Calculated properties

Compound  Space group  System  Method  Result  measured
Ni3Pt2Mn  Pmmm  at p = 12 GPa  DFT (r2SCAN)  electronic DOS in a window of about ±0.2 eV centered on the Fermi energy 0.791 states/eV per atom; spin polarization around the Fermi energy -35.97 %; largest local magnetic moment (spin contribution) 3.532 Bohr magnetons  -
PdZrGe2  P4/nmm  -  MACE-MPA-0 (machine-learned potential)  incompressibility 124 GPa  -
B1 indium monophosphide  -  -  DFT-LDA  atomic volume 19.8 Å^3/atom  InP (F-43m): volume = 25.41 Å³/atom (diffraction)
Pd3Pt3Lu2  Pmmm  -  SevenNet-l3i5 (machine-learned potential)  shear modulus (VRH average) 60.07 GPa; Hill Young's modulus E_H 160.2 GPa; Hill-averaged Poisson ratio 0.334; aggregate compressional wave velocity V_P 3.959 km/s; isotropic aggregate V_S 1.977 km/s; Debye characteristic temperature from elastic data 257.1 K  -
Ge2Bi2Te5  P1  P1 order with 61% unlike pairs  DFT (r2SCAN)  relative energy vs. Cm ordering 1.691 meV/atom  -
W2Mo2SeTe7  P3m1  -  r²SCAN+rVV10  average electron effective mass 0.73 mₑ  -
BaCrS2  P4/nmm  -  DFT (r2SCAN)  electronic DOS in a window of about ±0.2 eV centered on the Fermi energy 0.118 states/eV per atom; spin polarization around the Fermi energy 100 %; largest local magnetic moment (spin contribution) 3.307 Bohr magnetons  -
β-manganese monoboride  -  uniaxially strained by -0.75% along [010]  optPBE-vdW  electronic DOS in a window of about ±0.2 eV centered on the Fermi energy 0.617 states/eV per atom; spin polarization around the Fermi energy 31.89 %; largest local magnetic moment (spin contribution) 1.819 Bohr magnetons  -
ZnMn8Ta3  P3m1  -  MACE-MPA-0 (machine-learned potential)  incompressibility 203 GPa  -
Ga2MgSe2S2  C2  constrained to the MgAl2Se2S2 lattice  hybrid DFT (HSE06)  calculated E_g^dir 2.704 eV  -
Zn2NiSc3  P-3m1  -  PBEsol+DMFT  maximum long-time d-shell magnetic moment in the paramagnetic phase 0.085 Bohr magnetons; instantaneous d-shell moment (maximum over sites) 1.022 Bohr magnetons; mass enhancement m*/m 1.069  -
Zn4As  Pm-3m  -  DFT (r2SCAN)  atomic volume 22.8 Å^3/atom  -
Al2NiMn  P4/mmm  -  hybrid DFT (HSE06)  total magnetic moment per atom 0.96 μB/atom  Ni0.5Mn0.5Al (alloy, Pm-3m): saturation moment per atom = 0.385 μB (4 K, vibrating sample magnetometry)
Ga2CoO6  Pnnm  ↑↓↑↓ spin stacking of (001) planes  DFT (r2SCAN)  largest local magnetic moment (spin contribution) 0.980 Bohr magnetons; energy relative to the ferromagnetically initialized state 61.89 meV per Co atom  -
Ge3Si3N8  P-6  -  DFT (r2SCAN)  calculated E_g^dir 3.763 eV  -
C4H4O2  P21  biaxially strained by +3% in the (001) plane  r²SCAN+D3(BJ)  E(ε) − E(0) 0.782 meV/atom; average of the two in-plane principal stresses (tension taken as positive) 0.396 GPa  -
Zr2Hf2CN3  P3m1  -  WC  electronic DOS in a window of about ±0.2 eV centered on the Fermi energy 0.263 states/eV per atom  -
PbSnO3 (lead metastannate)  R-3  uniaxially strained by +3% along [1-100]  DFT (r2SCAN)  a-axis lattice constant 5.559 Å; lattice parameter c 19.55 Å; D_calc 7.265 g/cc; mean nearest-neighbor separation 2.110 Å; shortest Pb–neighbor distance in the first coordination shell 2.271 Å; largest Pb–ligand distance in the first coordination shell 2.291 Å  unstrained PbSnO3 (phase not stated): density = 8.1 g/cm³
PbSeS  P4/mbm  -  DFT-LDA  electronic DOS in a window of about ±0.4 eV centered on the Fermi energy 0.099 states/eV per atom  -
CaPd2SiP  I4mm  +1% uniaxial strain along [100], other dimensions held  DFT (PBEsol)  electronic DOS in a window of about ±0.2 eV centered on the Fermi energy 0.450 states/eV per atom; E(ε) − E(0) 0.933 meV/atom; stress along the uniaxial loading direction (positive for tension) 1.852 GPa  -
hcp Cu  P63/mmc  +4.5% biaxial strain in the (0001) plane  DFT (PBEsol)  atomic volume 12.0 Å^3/atom  unstrained Cu (Fm-3m): volume = 11.79 Å³/atom (293 K, diffraction)
C4TeS5  Pc  at p = 2 GPa  r²SCAN+D3(BJ)-ATM+SOC  atomic volume 18.3 Å^3/atom  -
Al7GaP2As6  Pm  -  DFT (PBEsol)  atomic volume 22.2 Å^3/atom  -
AlSnIr2Fe2Ti2  P-4m2  uniaxially strained by -3% along [110]  DFT (PBEsol)  electronic DOS in a window of about ±0.2 eV centered on the Fermi energy 0.340 states/eV per atom; spin polarization around the Fermi energy 37.94 %; largest local magnetic moment (spin contribution) 0.556 Bohr magnetons; stress along the uniaxial loading direction (positive for tension) -7.625 GPa  -